orthorhombic ordered Sn0.4Ge0.2Si0.4 (space group #44), As-on-Si substitution (As_Si) (site 3 of 4), 25% As; r2SCAN+SOC; DOS near EF (about ±0.4 eV) 0.163 states/eV per atom
monoclinic ordered In0.25Ga0.75As0.5P0.5 (space group #6), neutral In-on-Ga antisite (In_Ga) (site 2 of 6), 32-atom cell, from the pure elements; DFT-PBE (remark: doubtful: it includes the strain energy of another functional's geometry); defect formation enthalpy ΔHf 0.56 eV
Tl4H3F, sheet; DFT-PBE (remark: doubtful: the cell and its end members may not have kept one structure); enthalpy of mixing from the two-dimensional end members TlF and TlH of the same structure type 5.483 meV atom⁻¹
alpha-bismuth selenide, nanosheet, 2 layers; vdW-DF; ionization potential 5.67 eV
Mg2Pr (space group I41/amd); PET-OMat-S (machine-learned potential); volume per atom 27.5 Å3/atom; vs experimental value: Mg2Pr (Fd-3m): volume 27.33 Å³/atom (diffraction)
rock salt zirconium nitride (space group #225), Sc-on-Zr substitution (Sc_Zr), 1 in 16; DFT-PBE; energy of substitution -0.61 eV
CsCl-type VMn, Ag-on-vanadium substitution (Ag_V), 1 in 16; DFT-PBEsol; DOS near EF (about ±0.4 eV) 0.650 states/eV per atom
monoclinic Ti4PbSrBa2O12 (space group #8); DFT-PBE; volume per atom 13.1 Å3/atom
monoclinic CrWSi4 (space group #12), neutral missing Cr atom (V_Cr), 36-atom cell; DFT (r2SCAN) (remark: doubtful: the average over energy may be far from the value at the Fermi level itself, and can even change the other way); DOS near EF (about ±0.4 eV) 0.126 states/eV per atom
monoclinic Cu2PdO4 (space group #15), neutral missing Cu atom (V_Cu) (site 1 of 2), 28-atom cell; DFT-PBEsol (remark: doubtful: the moment doesn't fit the electron count, so bands are partly filled on this k-mesh); computed energy of the lowest unoccupied state relative to the highest occupied state 0.000 eV
trigonal ordered In0.25Ga0.75N (space group #156), C-on-N substitution (C_N) (site 3 of 4), 25% C; DFT-PBEsol; unit cell dimension a 3.265 Å; c 10.96 Å; average nearest-neighbor distance at the 4-coordinate dopant site 2.023 Å; relative change in volume per atom 2.452 %
trigonal MoHfCN (space group #156); r2SCAN+SOC; DOS near EF (about ±0.4 eV) 0.369 states/eV per atom
(11-20) rhombohedral ordered AlP0.4As0.6 surface (space group #160), 7.9 Å film; DFT (r2SCAN); ionization potential 5.78 eV
Ag2Cu3Cl4Br (space group R3m), (11-20) surface, 7.9 Å film; PET-OMat-S (machine-learned potential); surface energy -0.02 J/m^2
monoclinic AlScSi2O7 (space group #5); DFT (r2SCAN); average electron effective mass 2.29 m_e
(10-10) hexagonal copper hydride surface (space group #186), 12.2 Å film; HSE03; computed Eg 1.21 eV
ordered In0.5Al0.5N, thin (010)-oriented layer, about 12 Å thick (on the ordered crystal's own axes), with Sc for the outermost In; DFT-PBE; ionization potential 3.56 eV
NbMoS2Se2 (space group P-6m2); DFT-PBE (remark: doubtful); DOS near EF (about ±0.4 eV) 0.429 states/eV per atom
(10-11) hexagonal Cu2La surface (space group #191), 13.2 Å film; DFT-PBEsol; work function φ 3.24 eV
(010) monoclinic Sr2CN2Cl2 surface (space group #12), 6.3 Å film; DFT-PBEsol; CBM depth below vacuum 1.54 eV
Mg4SiGe (space group P4/mmm); DFT (r2SCAN); isotropic shear modulus μ (Hill approximation) 50.88 GPa; Young's modulus (Voigt–Reuss–Hill average) 118.2 GPa; Poisson's ratio from the Hill-averaged bulk and shear moduli 0.161; vL (polycrystal) 6.997 km/s; polycrystalline shear wave velocity 4.447 km/s; Debye temperature derived from elastic moduli 525.2 K
rhombohedral Hf3Si3N8 (space group #146); PET-OMAD-S (machine-learned potential); isotropic shear modulus μ (Hill approximation) 72.26 GPa; Young's modulus (Voigt–Reuss–Hill average) 187.6 GPa; elastic modulus C11 219.8 GPa; elastic modulus C12 108.1 GPa; elastic modulus C13 97.64 GPa; elastic modulus C33 378.4 GPa
(11-20) γ-molybdenum monocarbide surface, 5.8 Å film; DFT (LDA); DOS near EF (about ±0.2 eV) 0.588 states/eV per atom
HfZrC2 (space group Pmmn), neutral Zr vacancy, 32-atom cell; LAK; DOS near EF (about ±0.4 eV) 0.231 states/eV per atom
tetragonal ordered Mo0.75W0.25S3 (space group #75); rev-vdW-DF2; average electron effective mass 0.37 m_e
CdHgTe2 (space group P3m1), (11-20) surface, 11.5 Å film; DFT-PBEsol; computed Eg 0.99 eV
rhombohedral molybdenum diboride, neutral interstitial H (H_i), 24-atom cell, Mo-rich; DFT-PBEsol; defect formation enthalpy ΔHf 0.76 eV
orthorhombic ordered Ba0.5Sr0.5Hf0.5Ti0.5O3 (space group #47); r2SCAN0; computed Eg 4.89 eV
monoclinic Cd2ZnMg3Te6 (space group #8); DFT-PBEsol; volume per atom 32.7 Å3/atom
rhombohedral Ga2AsBi (space group #160); DFT-PBE; DOS near EF (about ±0.2 eV) 0.093 states/eV per atom
3R-calcium disilicide (space group #166), neutral interstitial C (C_i), under -1.2% of biaxial strain in the (0001) plane, 48-atom cell, Si-rich; SevenNet-l3i5 (machine-learned potential); defect formation enthalpy ΔHf 2.17 eV
rutile-type nickel fluoride, neutral native F interstitial (F_i), 24-atom cell; DFT-PBEsol; cell spin magnetic moment 1 μB; maximum spin magnetic moment on a single atom 1.769 μB